DFT results

[optPBE-vdW] Mn5Ge (100) surface in Cmmm, #65, 7.4 Å slab (remark: doubtful): work function φ = 4.73 eV
[WC] ZnCd2SeTe2 in Cmc2_1, #36: orientationally averaged effective hole mass (harmonic average) = 0.173 m₀
[HSE06] ZnCdMg3S3Se2 in Cm, #8: V/N = 24.0 Å3/atom
[HLE16] HfGeO4 (hafnium germanate) in I4_1/a, #88, ruthenium on the hafnium site, doped with 25% ruthenium: total spin magnetic moment of the cell = 2.001 μ_B, largest on-site spin moment = 1.750 μ_B
[HSE06] Ca2SrTe3 (010) surface in Immm, #71, 16.1 Å slab: calculated smallest valence-to-conduction band gap at the same k-point = 2.517 eV
[r²SCAN] YSc4 in I4/m: V/N = 26.6 Å3/atom
[HISS] SnMnSr4O8 in P4/mmm, #123, selenium on the oxygen site (next to 1 Sn), site fraction 1/16 (remark: not the ground state): total spin magnetic moment of the cell = 6 μ_B, largest on-site spin moment = 2.786 μ_B
[GW (G0W0 from r²SCAN)] Ca2AsH (100) surface in P4/nmm, #129, 4.4 Å slab: calculated band gap Eg = 3.90 eV
[HSE06] AlMg2NaS4 in I-42m, #121: ΔHf = -1.43 eV per atom
[rVV10] MnGeCl4 in C2/m, #12 (remark: without LO-TO splitting): highest-frequency Γ mode without LO–TO splitting = 228 cm^-1
[SOGGA] Zn2Cu4Ca (101) surface in I4/mmm, #139, 3.9 Å slab (remark: doubtful: it includes the strain energy of another functional's geometry): γ_surf = 1.53 J/m^2
[r²SCAN] PbTi3O7 in P21/m, Ta substituting for Ti (site 3 of 3), 1 in 12: a = 6.640 angstrom, lattice constant b = 3.825 angstrom, unit cell dimension c = 10.77 angstrom, ⟨d⟩ from the doped site to its 6 NNs = 2.005 angstrom, relative change in mean atomic volume = 1.181 %
[r²SCAN] Ge2Sn2Se3Te in Amm2, #38: orientationally averaged effective hole mass (harmonic average) = 0.145 m₀
[GGA-PBEsol] inverse Heusler AlCoFe2: V/N = 11.1 Å3/atom
[r²SCAN] Al5Ag in P4/mmm, #123: electronic density of states near the Fermi level (within about 0.4 eV) = 0.349 states/eV per atom
[HSE06] MoMg3N4 in C2/m, #12, neutral magnesium vacancy (site 2 of 2), 48-atom supercell: calculated maximum gap around the Fermi energy = 2.093 eV, calculated E_gap (HOMO-LUMO) = 0.263 eV, total spin magnetic moment of the cell = 2 μ_B, largest on-site spin moment = 0.476 μ_B
[r²SCAN+SOC] PdSr3Ba2 (100) surface in Immm, #71, 4.4 Å slab: electronic density of states near the Fermi level (within about 0.2 eV) = 1.479 states/eV per atom
[HSE06+D3(BJ)] W2Se3Te in P2/m, #10, atomically thin sheet, layer count 1: calculated smallest valence-to-conduction band gap at the same k-point = 1.882 eV, orientationally averaged effective hole mass (harmonic average) = 0.406 m₀
[HSE06] SiO2 (silica) in C2, #5, vanadium on the silicon site (site 4 of 4), doped with 5% vanadium (remark: doubtful): calculated maximum gap around the Fermi energy = 2.925 eV [lab value: undoped SiO2 (amorphous): band gap 8.9 eV (approximate)]
[sX-LDA] BaPdP in P-6m2, (11-20) surface, 10.4 Å film: calculated band gap Eg = 0.00 eV
[r²SCAN+D3(BJ)] Ga2In2P3As (010) surface in Cm, #8, 10.1 Å slab: CBM depth below vacuum = 3.78 eV
[GAM] Zr3HfN2 in Cmmm, #65, molybdenum on the hafnium site, site fraction 1/4: electronic density of states near the Fermi level (within about 0.4 eV) = 0.461 states/eV per atom
[LDA] alpha-SnS in Pnma: calculated maximum gap around the Fermi energy = 0.919 eV, calculated E_gap (HOMO-LUMO) = 0.919 eV [lab value: band gap 1.07 eV]
[GGA-PBEsol] Sc4BiSb2 in I-42d, neutral Sc vacancy, 28-atom cell, from the pure elements: energy of formation = 1.35 eV
[LDA] Zr2Sn3S5Se5 in P3m1, Br substituting for Se (site 5 of 5), 1 in 15 (remark: doubtful: it includes the strain energy of another functional's geometry): energy of substitution = -0.79 eV
[PET-OMat-S+D3(BJ) (machine-learned potential)] Al2NaKSi2 in P4mm, #99, neutral aluminum vacancy, 48-site supercell, all Δμ = 0 relative to the elemental phases: energy of formation = 1.83 eV
[GGA-PBEsol] InNb4SiC2 in P-6m2, #187, neutral niobium vacancy (site 2 of 2), 32-site supercell, all Δμ = 0 relative to the elemental phases: energy of formation = 3.58 eV
[HSE06] ZnCdSe2 in I-42d, #122, neutral native selenium interstitial, 32-atom supercell: calculated maximum gap around the Fermi energy = 1.472 eV, calculated E_gap (HOMO-LUMO) = 1.472 eV [lab value: undoped ZnCdSe2 (alloy, F-43m): band gap 2.1 eV (experimental value quoted from Adachi's 2009 compilation)]
[HSE06+D3] Sb6SSe3Te5 in Cm: calculated smallest valence-to-conduction band gap at the same k-point = 0.470 eV
[HISS] Bi4CeLaLi6 in C2/m, #12: magnetization M = 0.08 μB/atom
[r²SCAN] Ti5SeS3 in Cm, #8: ΔHf = -1.36 eV per atom
[r²SCAN] AlCoIrTi (110) surface in P4mm, #99, 4.3 Å slab: γ_surf = 1.97 J/m^2